Relaxed structures from a DFT study of Pt on Zn's site in ZnS (F-43m)

They can include metastable forms and reference structures, such as a clean host or a free molecule. Learned potentials proposed many of the starting structures, and made any amorphous part.

A periodic cell (PtS27Zn26, charge +3, net moment 1 μB), relaxed in HSE06 with forces of up to 0.11 eV/Å left:
54
Lattice="-8.0852 0 8.0852 0 8.0852 8.0852 -8.0852 8.0852 0" pbc="T T T"
Zn -2.759 2.74 0.067
Zn -5.32 5.359 0.071
Zn -5.399 2.742 2.685
Zn -2.688 5.36 2.691
Zn -2.77 0.127 2.771
Zn -0.076 2.743 2.762
Zn -8.013 5.357 2.769
Zn -5.292 7.977 2.793
S -4.042 4.038 4.044
S -6.735 6.733 4.08
S -9.425 9.43 4.079
Zn -5.316 0.125 5.313
Zn -8.018 2.743 5.322
Zn -0.074 5.357 5.317
Zn -2.791 7.984 5.293
Zn -2.685 2.743 5.4
Zn -10.755 5.409 5.415
Zn -5.394 5.36 5.399
Zn -8.079 8.085 5.434
Zn -5.408 10.762 5.411
S -9.427 6.733 6.746
S -4.074 6.738 6.74
S -12.094 9.43 6.743
S -6.745 9.439 6.746
S -6.757 4.013 6.756
S -9.411 12.154 6.758
Zn -5.325 2.74 8.011
Zn -2.765 5.359 8.011
Zn -8.085 5.412 8.084
Pt -16.167 8.091 8.089
Zn -10.74 8.087 8.09
Zn -5.432 8.089 8.081
Zn -8.083 10.774 8.087
S -9.414 4.015 9.412
S -12.091 6.732 9.434
S -6.744 6.733 9.427
S -14.812 9.315 9.446
S -9.425 9.438 9.424
S -4.073 9.431 9.427
S -6.754 12.156 9.417
S -9.407 14.893 9.415
S -12.127 12.124 9.453
Zn -8.089 8.089 10.738
Zn -5.416 5.411 10.755
Zn -10.76 10.761 10.762
S -9.431 6.737 12.095
S -6.743 9.432 12.096
S -12.13 9.459 12.126
S -14.802 12.123 12.129
S -9.454 12.127 12.125
S -12.126 14.81 12.128
S -9.442 9.323 14.81
S -12.128 12.127 14.804
S -14.843 14.894 14.847

A periodic cell (PtS27Zn26, charge +2), relaxed in HSE06:
54
Lattice="-8.0852 0 8.0852 0 8.0852 8.0852 -8.0852 8.0852 0" pbc="T T T"
Zn -5.379 5.421 0.059
Zn -2.733 0.115 2.734
Zn -5.401 2.719 2.682
Zn -2.666 5.293 2.666
Zn -8.026 5.42 2.71
Zn -5.252 7.941 2.836
Zn -8.085 10.787 2.76
S -4.041 4.013 4.044
S -6.722 6.702 4.107
S -9.41 9.427 4.079
Zn -5.353 0.114 5.349
Zn -2.825 7.951 5.257
Zn -5.416 5.292 5.422
Zn -10.77 5.417 5.401
Zn -0.062 5.419 5.374
Zn -8.073 8.076 5.43
Zn -10.769 10.802 5.404
Zn -5.408 10.782 5.409
S -4.099 6.707 6.724
S -6.741 9.44 6.743
S -6.773 3.946 6.774
S -9.42 6.718 6.75
S -12.096 9.425 6.76
S -9.418 12.147 6.751
Zn -2.707 5.419 8.023
Pt -8.08 0.268 8.091
Zn -8.085 5.374 8.085
Zn -10.742 8.075 8.096
Zn -5.427 8.077 8.075
Zn -13.416 10.783 8.087
Zn -8.084 10.781 8.086
Zn -2.755 10.786 8.08
S -9.344 14.976 9.346
S -9.395 3.946 9.398
S -12.067 6.704 9.448
S -6.749 6.72 9.421
S -9.428 9.441 9.428
S -4.073 9.429 9.412
S -6.75 12.149 9.421
S -12.101 12.164 9.443
S -14.689 9.269 9.573
Zn -8.096 8.077 10.741
Zn -5.401 5.418 10.768
Zn -10.762 10.782 10.762
S -9.447 6.706 12.067
S -6.759 9.429 12.094
S -12.127 9.472 12.128
S -9.446 12.167 12.098
S -12.127 14.842 12.127
S -14.811 12.164 12.155
Zn -8.089 10.79 13.409
S -9.558 9.279 14.69
S -12.155 12.165 14.812
S -14.912 14.977 14.909

A periodic cell (PtS27Zn26, charge +1, net moment 1 μB), relaxed in HSE06:
54
Lattice="-8.0852 0 8.0852 0 8.0852 8.0852 -8.0852 8.0852 0" pbc="T T T"
Zn -2.732 0.08 2.73
Zn -2.658 5.297 2.663
Zn -8.075 5.451 2.681
Zn -8.056 10.745 2.735
Zn -5.255 7.939 2.83
S -4.04 4.021 4.045
S -6.734 6.696 4.1
S -9.419 9.433 4.077
Zn -2.824 7.948 5.261
Zn -5.355 0.08 5.353
Zn -5.423 5.297 5.425
Zn -10.776 5.401 5.394
Zn -8.08 8.08 5.421
Zn -10.759 10.814 5.411
Zn -5.405 10.791 5.406
S -9.421 6.712 6.749
S -4.098 6.699 6.735
S -6.744 9.443 6.746
S -6.77 3.934 6.771
S -12.094 9.433 6.751
S -9.415 12.174 6.753
Pt -8.082 0.317 8.089
Zn -8.085 5.359 8.085
Zn -13.489 5.451 8.097
Zn -2.682 5.451 8.071
Zn -10.75 8.08 8.09
Zn -5.419 8.082 8.08
Zn -13.438 10.745 8.113
Zn -2.734 10.748 8.056
Zn -8.085 10.801 8.085
S -9.397 3.934 9.402
S -12.069 6.695 9.438
S -6.748 6.714 9.422
S -9.424 9.443 9.426
S -4.076 9.437 9.421
S -12.107 12.153 9.43
S -6.753 12.174 9.418
S -9.389 14.997 9.388
S -14.668 9.273 9.589
Zn -5.396 5.402 10.774
Zn -8.09 8.081 10.751
Zn -10.765 10.792 10.763
Zn -5.411 10.816 10.76
S -9.434 6.699 12.075
S -6.75 9.436 12.095
S -12.127 9.469 12.128
S -9.432 12.155 12.104
S -12.127 14.83 12.127
S -14.823 12.153 12.15
Zn -8.116 10.75 13.433
Zn -8.096 5.451 13.489
S -9.583 9.284 14.671
S -12.149 12.154 14.825
S -14.865 14.997 14.869

A periodic cell (PtS27Zn26, charge +4), relaxed in DD-RSH-CAM:
54
Lattice="-8.0852 0 8.0852 0 8.0852 8.0852 -8.0852 8.0852 0" pbc="T T T"
Zn -2.754 2.763 0.109
Zn -5.299 5.323 0.068
Zn -5.384 2.752 2.672
Zn -2.793 0.132 2.806
Zn -0.138 2.769 2.774
Zn -7.99 5.322 2.802
Zn -5.321 7.99 2.778
S -4.041 4.054 4.042
S -6.747 6.752 4.078
S -9.435 9.429 4.093
Zn -5.293 0.134 5.28
Zn -7.945 2.766 5.313
Zn -0.102 5.323 5.283
Zn -2.766 7.988 5.307
Zn -2.699 2.751 5.411
Zn -10.745 5.398 5.421
Zn -5.369 5.406 5.394
Zn -8.083 8.092 5.449
Zn -5.41 10.753 5.411
S -6.742 4.063 6.75
S -9.437 6.736 6.745
S -12.107 9.428 6.744
S -4.043 6.754 6.758
S -6.739 9.44 6.752
S -9.413 12.151 6.764
Zn -5.332 2.763 7.975
Zn -2.787 5.323 8.017
Zn -8.085 5.437 8.085
Zn -10.743 8.091 8.086
Zn -5.426 8.094 8.084
Zn -8.084 10.764 8.086
Pt -8.078 16.044 8.093
S -14.949 9.337 9.339
S -9.427 4.062 9.421
S -6.73 6.736 9.425
S -12.127 6.756 9.413
S -9.431 9.44 9.419
S -4.059 9.428 9.428
S -6.757 12.154 9.409
S -12.144 12.098 9.455
S -9.428 14.883 9.454
Zn -8.086 8.092 10.718
Zn -10.802 5.406 10.773
Zn -5.424 5.4 10.751
Zn -10.758 10.753 10.763
S -9.424 6.754 12.091
S -12.127 9.448 12.128
S -6.734 9.429 12.076
S -14.809 12.1 12.116
S -9.444 12.097 12.145
S -12.128 14.781 12.131
S -12.111 12.1 14.802
S -14.833 14.886 14.799
S -9.295 9.322 14.927

A periodic cell (PtS27Zn26, charge +3, net moment 1 μB), relaxed in DD-RSH-CAM:
54
Lattice="-8.0852 0 8.0852 0 8.0852 8.0852 -8.0852 8.0852 0" pbc="T T T"
Zn -2.76 2.737 0.058
Zn -5.327 5.362 0.076
Zn -5.396 2.734 2.688
Zn -2.681 5.352 2.683
Zn -2.776 0.138 2.776
Zn -0.066 2.74 2.763
Zn -8.01 5.36 2.761
Zn -5.289 7.964 2.798
S -4.04 4.04 4.045
S -6.739 6.731 4.084
S -9.417 9.431 4.079
Zn -5.311 0.139 5.308
Zn -8.027 2.739 5.322
Zn -0.077 5.362 5.326
Zn -2.793 7.973 5.291
Zn -2.686 2.733 5.4
Zn -10.758 5.408 5.412
Zn -5.4 5.352 5.405
Zn -8.079 8.086 5.437
Zn -5.408 10.764 5.408
S -9.426 6.728 6.744
S -4.078 6.736 6.742
S -6.743 9.445 6.746
S -6.761 4.006 6.76
S -12.093 9.431 6.753
S -9.416 12.149 6.753
Zn -5.325 2.738 8.019
Zn -2.757 5.363 8.008
Pt -8.083 0.021 8.087
Zn -8.085 5.406 8.085
Zn -10.735 8.086 8.091
Zn -5.434 8.088 8.082
Zn -8.083 10.775 8.087
S -9.41 4.005 9.41
S -12.088 6.732 9.431
S -6.744 6.729 9.426
S -14.814 9.295 9.443
S -9.425 9.445 9.426
S -4.074 9.434 9.418
S -12.12 12.132 9.447
S -6.751 12.15 9.42
S -9.394 14.918 9.403
Zn -8.089 8.088 10.735
Zn -5.413 5.409 10.757
Zn -10.762 10.764 10.762
S -9.429 6.735 12.09
S -6.752 9.434 12.094
S -12.129 9.455 12.126
S -14.807 12.133 12.135
S -9.451 12.134 12.119
S -12.128 14.812 12.128
S -9.441 9.307 14.813
S -12.136 12.134 14.806
S -14.853 14.918 14.86

A periodic cell (PtS27Zn26, charge +2, net moment 2 μB), relaxed in DD-RSH-CAM:
54
Lattice="-8.0852 0 8.0852 0 8.0852 8.0852 -8.0852 8.0852 0" pbc="T T T"
Zn -2.729 2.755 0.057
Zn -5.341 5.335 0.081
Zn -2.711 0.057 2.713
Zn -5.374 2.683 2.708
Zn -0.061 2.763 2.738
Zn -2.711 5.401 2.705
Zn -5.357 8.062 2.732
Zn -8.002 5.332 2.75
S -4.042 4.036 4.043
S -6.735 6.749 4.048
S -9.418 9.42 4.042
Zn -8.026 2.759 5.35
Zn -0.086 5.333 5.334
Zn -5.375 0.057 5.371
Zn -2.712 2.682 5.377
Zn -10.761 5.41 5.409
Zn -5.376 5.401 5.378
Zn -8.079 8.087 5.41
Zn -2.724 8.062 5.358
Zn -5.399 10.768 5.402
S -6.74 4.07 6.74
S -9.431 6.747 6.74
S -4.044 6.75 6.736
S -6.735 9.431 6.737
S -9.436 12.088 6.735
S -12.133 9.418 6.753
Zn -5.353 2.759 8.026
Zn -2.744 5.337 8.002
Zn -8.085 5.427 8.085
Zn -10.762 8.087 8.091
Zn -5.409 8.088 8.079
Zn -8.085 10.751 8.085
Pt -8.077 16.149 8.092
S -9.431 4.07 9.431
S -6.738 6.747 9.432
S -12.127 6.75 9.434
S -14.84 9.44 9.425
S -9.434 9.431 9.434
S -4.037 9.419 9.418
S -12.122 12.135 9.45
S -6.734 12.089 9.436
S -9.369 14.784 9.377
Zn -5.408 5.412 10.761
Zn -8.092 8.087 10.759
Zn -10.769 10.768 10.77
S -9.435 6.749 12.121
S -6.752 9.42 12.128
S -12.125 9.453 12.13
S -14.803 12.135 12.133
S -9.45 12.134 12.125
S -12.126 14.817 12.129
S -9.406 9.432 14.84
S -12.13 12.134 14.807
S -14.886 14.783 14.877

A periodic cell (PtS27Zn26, charge +1, net moment 3 μB), relaxed in DD-RSH-CAM:
54
Lattice="-8.0852 0 8.0852 0 8.0852 8.0852 -8.0852 8.0852 0" pbc="T T T"
Zn -2.713 2.72 0.035
Zn -5.357 5.364 0.035
Zn -2.724 0.043 2.723
Zn -5.389 2.705 2.697
Zn -0.033 2.722 2.715
Zn -8.053 5.365 2.727
Zn -2.698 5.395 2.699
Zn -5.366 8.063 2.719
S -4.042 4.044 4.043
S -6.74 6.743 4.048
S -9.429 9.432 4.049
Zn -5.362 0.043 5.362
Zn -8.052 2.72 5.372
Zn -2.696 2.705 5.388
Zn -10.77 5.399 5.4
Zn -5.387 5.395 5.385
Zn -0.033 5.366 5.359
Zn -8.085 8.091 5.402
Zn -2.716 8.063 5.369
Zn -5.396 10.776 5.397
S -6.74 4.052 6.74
S -9.431 6.74 6.738
S -4.049 6.743 6.74
S -12.12 9.431 6.741
S -6.738 9.433 6.739
S -9.428 12.123 6.741
Zn -5.37 2.722 8.049
Zn -2.727 5.366 8.049
Zn -8.086 5.409 8.085
Zn -10.768 8.091 8.085
Zn -5.403 8.091 8.085
Zn -8.085 10.774 8.085
Pt -8.081 16.139 8.089
S -9.43 4.052 9.432
S -12.121 6.743 9.431
S -6.738 6.739 9.432
S -14.823 9.432 9.431
S -9.431 9.433 9.432
S -4.049 9.432 9.431
S -12.13 12.123 9.441
S -6.741 12.124 9.43
S -9.449 14.805 9.449
Zn -5.4 5.4 10.77
Zn -8.085 8.091 10.768
Zn -10.774 10.776 10.774
S -9.429 6.743 12.123
S -12.126 9.441 12.129
S -6.74 9.432 12.122
S -14.813 12.123 12.125
S -9.441 12.122 12.133
S -12.127 14.813 12.129
S -9.427 9.428 14.83
S -12.123 12.122 14.816
S -14.804 14.805 14.808

A periodic cell (PtS27Zn26, net moment 2 μB), relaxed in DD-RSH-CAM:
54
Lattice="-8.0852 0 8.0852 0 8.0852 8.0852 -8.0852 8.0852 0" pbc="T T T"
Zn -2.685 0.014 2.685
Zn -2.669 5.323 2.672
Zn -8.081 5.433 2.663
Zn -8.047 10.768 2.727
Zn -5.309 7.996 2.777
S -4.04 4.018 4.045
S -6.731 6.7 4.078
S -9.422 9.425 4.052
Zn -2.774 8.002 5.31
Zn -5.4 0.014 5.4
Zn -5.412 5.323 5.416
Zn -10.784 5.402 5.387
Zn -8.079 8.079 5.398
Zn -10.773 10.776 5.399
Zn -5.396 10.791 5.396
S -9.425 6.723 6.746
S -4.072 6.701 6.733
S -12.119 9.425 6.749
S -6.737 9.431 6.74
S -9.429 12.131 6.741
S -6.757 3.968 6.761
Zn -2.727 10.771 8.046
Pt -8.086 0.306 8.085
Zn -13.508 5.434 8.088
Zn -8.085 5.366 8.085
Zn -2.661 5.433 8.083
Zn -10.773 8.078 8.091
Zn -5.396 8.079 8.08
Zn -13.445 10.767 8.124
Zn -8.085 10.786 8.086
S -9.41 3.968 9.412
S -12.093 6.699 9.44
S -6.744 6.725 9.425
S -9.431 9.431 9.432
S -4.049 9.427 9.424
S -6.739 12.132 9.431
S -12.101 12.161 9.434
S -9.379 14.904 9.383
S -14.678 9.4 9.581
Zn -5.388 5.402 10.782
Zn -8.09 8.079 10.774
Zn -10.774 10.791 10.773
Zn -5.396 10.778 10.773
S -9.437 6.701 12.097
S -6.746 9.426 12.12
S -12.128 9.456 12.127
S -9.435 12.163 12.1
S -12.127 14.84 12.127
S -14.821 12.161 12.155
Zn -8.122 10.773 13.441
Zn -8.087 5.433 13.508
S -9.579 9.412 14.673
S -12.155 12.162 14.822
S -14.874 14.905 14.875

A periodic cell (PtS27Zn26, charge -1, net moment 1 μB), relaxed in DD-RSH-CAM:
54
Lattice="-8.0852 0 8.0852 0 8.0852 8.0852 -8.0852 8.0852 0" pbc="T T T"
Zn -2.677 5.346 2.679
Zn -8.079 10.745 2.697
Zn -5.311 7.978 2.751
S -4.043 4.019 4.046
S -6.73 6.689 4.072
S -9.441 9.426 4.062
Zn -2.749 7.98 5.31
Zn -5.418 5.316 5.421
Zn -8.078 8.081 5.383
Zn -10.778 10.778 5.414
S -9.418 6.715 6.732
S -4.067 6.691 6.732
S -12.125 9.406 6.735
S -6.728 9.425 6.731
S -9.42 12.136 6.733
S -6.758 3.958 6.762
Zn -8.082 5.363 8.084
Zn -10.78 8.065 8.081
Zn -5.38 8.082 8.079
Zn -13.453 10.735 8.128
Zn -2.688 10.742 8.082
Zn -8.076 10.792 8.078
Zn -10.699 13.55 8.099
Pt -8.27 0.66 8.266
S -9.421 4.007 9.427
S -12.103 6.676 9.416
S -6.728 6.716 9.42
S -9.416 9.412 9.419
S -4.057 9.425 9.443
S -6.73 12.137 9.422
S -12.077 12.152 9.406
S -9.358 14.966 9.36
S -14.657 9.438 9.631
Zn -8.097 13.551 10.7
Zn -8.079 8.065 10.781
Zn -10.763 10.784 10.762
Zn -5.411 10.779 10.777
Zn -13.456 13.456 10.777
Zn -10.754 16.163 10.756
S -9.412 6.676 12.106
S -12.107 9.424 12.107
S -6.729 9.405 12.126
S -14.813 12.121 12.126
S -9.405 12.152 12.076
S -12.105 14.813 12.109
Zn -8.122 10.739 13.448
Zn -13.455 10.781 13.459
Zn -16.09 13.505 13.515
Zn -10.775 13.454 13.457
Zn -13.497 16.102 13.499
S -9.627 9.445 14.648
S -12.119 12.119 14.818
S -14.844 14.859 14.848
Zn -13.511 13.503 16.09

A periodic cell (PtS27Zn26, charge -2), relaxed in DD-RSH-CAM:
54
Lattice="-8.0852 0 8.0852 0 8.0852 8.0852 -8.0852 8.0852 0" pbc="T T T"
Zn -2.446 2.505 0.09
Zn -5.525 8.062 2.547
S -4.038 4.028 4.031
S -6.762 6.712 4.004
S -9.415 9.43 4.043
Zn -2.883 7.843 5.187
Zn -5.422 5.38 5.349
Zn -8.065 8.079 5.38
Zn -10.766 10.775 5.391
Zn -7.98 2.509 5.618
S -9.407 6.726 6.748
S -12.113 9.43 6.742
S -9.414 12.107 6.743
S -6.685 4.081 6.761
S -4.072 6.637 6.754
S -6.702 9.402 6.751
Pt -8.377 1.011 7.776
Zn -8.046 5.402 8.11
Zn -10.775 8.079 8.09
Zn -5.329 8.079 8.1
Zn -13.447 10.8 8.124
Zn -8.06 10.77 8.095
Zn -10.694 13.506 8.152
S -12.153 6.714 9.392
S -14.864 9.499 9.379
S -6.723 12.12 9.431
S -9.357 14.885 9.371
S -9.395 4.082 9.471
S -6.684 6.731 9.471
S -9.405 9.403 9.452
S -4 9.394 9.484
S -12.055 12.112 9.474
Zn -10.808 5.382 10.732
Zn -8.178 13.476 10.726
Zn -8.057 8.079 10.825
Zn -16.118 10.802 10.797
Zn -5.388 10.76 10.765
Zn -13.418 13.451 10.824
Zn -10.709 16.075 10.77
Zn -10.73 10.758 10.866
S -12.243 9.358 11.998
S -9.402 6.638 12.083
S -6.671 9.394 12.153
S -14.768 12.113 12.188
S -9.321 12.063 12.176
S -12.056 14.767 12.185
Zn -13.374 10.759 13.511
Zn -10.729 13.354 13.512
Zn -16.092 13.507 13.548
Zn -13.47 16.076 13.53
S -9.932 9.527 14.303
S -12.063 12.062 14.921
S -14.871 14.887 14.881
Zn -13.513 13.478 16.059

A periodic cell (PtS27Zn26, charge +2), relaxed in DD-RSH-CAM with forces of up to 0.12 eV/Å left:
54
Lattice="-8.0852 0 8.0852 0 8.0852 8.0852 -8.0852 8.0852 0" pbc="T T T"
Zn -5.383 5.424 0.068
Zn -2.733 0.122 2.734
Zn -5.4 2.717 2.683
Zn -2.656 5.274 2.656
Zn -8.017 5.424 2.706
Zn -8.072 10.784 2.765
Zn -5.236 7.92 2.852
S -4.041 4.015 4.044
S -6.72 6.697 4.119
S -9.407 9.428 4.08
Zn -2.841 7.93 5.241
Zn -5.353 0.122 5.349
Zn -5.426 5.273 5.432
Zn -10.771 5.418 5.4
Zn -0.071 5.422 5.378
Zn -8.073 8.075 5.433
Zn -10.77 10.799 5.403
Zn -5.41 10.785 5.412
S -4.111 6.702 6.722
S -6.741 9.442 6.743
S -6.783 3.927 6.784
S -9.42 6.718 6.751
S -12.094 9.427 6.764
S -9.418 12.144 6.751
Zn -2.704 5.422 8.013
Pt -8.08 0.316 8.092
Zn -8.085 5.371 8.085
Zn -10.74 8.075 8.096
Zn -5.429 8.077 8.075
Zn -13.41 10.781 8.1
Zn -8.084 10.778 8.086
Zn -2.76 10.783 8.067
S -9.322 15.001 9.322
S -9.386 3.927 9.388
S -12.056 6.699 9.449
S -6.749 6.719 9.42
S -9.428 9.442 9.428
S -4.075 9.431 9.408
S -6.75 12.147 9.421
S -12.093 12.175 9.444
S -14.674 9.254 9.588
Zn -8.096 8.077 10.739
Zn -5.4 5.419 10.769
Zn -10.76 10.785 10.759
S -9.449 6.701 12.055
S -6.763 9.431 12.092
S -12.127 9.481 12.128
S -9.447 12.178 12.09
S -12.127 14.844 12.127
S -14.81 12.175 12.163
Zn -8.102 10.787 13.403
S -9.572 9.263 14.676
S -12.163 12.176 14.811
S -14.936 15.002 14.932

A periodic cell (PtS27Zn26, charge +1, net moment 1 μB), relaxed in DD-RSH-CAM with forces of up to 0.11 eV/Å left:
54
Lattice="-8.0852 0 8.0852 0 8.0852 8.0852 -8.0852 8.0852 0" pbc="T T T"
Zn -2.642 5.26 2.647
Zn -2.736 0.092 2.735
Zn -8.07 5.467 2.676
Zn -5.245 7.915 2.839
Zn -8.04 10.743 2.755
S -4.041 4.019 4.044
S -6.724 6.684 4.118
S -9.42 9.435 4.087
Zn -5.35 0.092 5.349
Zn -2.833 7.924 5.252
Zn -5.439 5.26 5.442
Zn -10.777 5.407 5.393
Zn -8.078 8.076 5.422
Zn -10.754 10.821 5.415
Zn -5.407 10.791 5.408
S -4.116 6.688 6.725
S -6.745 9.443 6.746
S -6.787 3.895 6.787
S -9.418 6.711 6.752
S -12.083 9.436 6.75
S -9.411 12.182 6.758
Zn -2.753 10.745 8.04
Pt -8.08 0.359 8.09
Zn -8.085 5.35 8.085
Zn -13.493 5.465 8.102
Zn -2.678 5.465 8.065
Zn -10.748 8.076 8.092
Zn -5.421 8.078 8.079
Zn -13.418 10.742 8.129
Zn -8.084 10.8 8.086
S -9.381 3.896 9.385
S -12.05 6.683 9.447
S -6.751 6.713 9.419
S -9.425 9.443 9.425
S -4.085 9.439 9.421
S -12.095 12.169 9.434
S -6.758 12.184 9.414
S -9.383 15.026 9.379
S -14.661 9.266 9.596
Zn -8.091 8.079 10.749
Zn -5.394 5.407 10.776
Zn -10.764 10.791 10.762
Zn -5.415 10.823 10.755
S -9.444 6.688 12.055
S -6.749 9.439 12.085
S -12.127 9.467 12.128
S -9.437 12.17 12.092
S -12.128 14.835 12.127
S -14.819 12.169 12.162
Zn -8.133 10.745 13.415
Zn -8.102 5.465 13.493
S -9.589 9.275 14.667
S -12.162 12.17 14.82
S -14.873 15.025 14.875

A periodic cell (PtS27Zn26, charge -1, atomic moments summing to 0.8 μB), relaxed in r2SCAN:
54
Lattice="-8.0852 0 8.0852 0 8.0852 8.0852 -8.0852 8.0852 0" pbc="T T T"
Zn -2.671 5.335 2.675
Zn -8.05 10.733 2.707
Zn -5.342 7.992 2.767
S -4.041 4.022 4.045
S -9.436 9.405 4.045
S -6.754 6.682 4.06
Zn -2.772 7.993 5.342
Zn -5.408 5.364 5.41
Zn -13.495 8.083 5.411
Zn -8.087 8.07 5.388
Zn -10.756 10.783 5.393
Zn -5.401 10.782 5.402
S -6.739 4.017 6.745
S -12.108 9.426 6.727
S -9.437 6.715 6.75
S -4.057 6.682 6.759
S -6.748 9.412 6.751
S -9.436 12.137 6.755
Pt -7.888 0.654 7.881
Zn -8.086 5.366 8.087
Zn -10.787 8.086 8.088
Zn -5.389 8.07 8.089
Zn -13.481 10.744 8.084
Zn -2.713 10.734 8.058
Zn -8.089 10.792 8.091
Zn -10.749 13.499 8.175
S -9.415 3.971 9.419
S -12.106 6.697 9.438
S -6.749 6.715 9.442
S -9.439 9.424 9.441
S -4.045 9.403 9.444
S -12.138 12.112 9.445
S -6.753 12.137 9.441
S -9.429 14.833 9.438
S -14.634 9.438 9.588
Zn -8.088 8.086 10.788
Zn -10.797 10.781 10.799
Zn -5.395 10.784 10.76
Zn -13.48 13.457 10.798
Zn -8.175 13.493 10.757
Zn -10.763 16.102 10.766
S -9.436 6.699 12.111
S -12.147 9.417 12.146
S -6.725 9.425 12.113
S -9.442 12.107 12.146
S -14.847 12.14 12.171
S -12.151 14.808 12.155
Zn -8.081 10.739 13.491
Zn -16.157 13.542 13.547
Zn -10.797 13.455 13.482
S -9.597 9.443 14.635
S -12.171 12.14 14.851
S -14.881 14.949 14.882
Zn -13.548 13.543 16.157
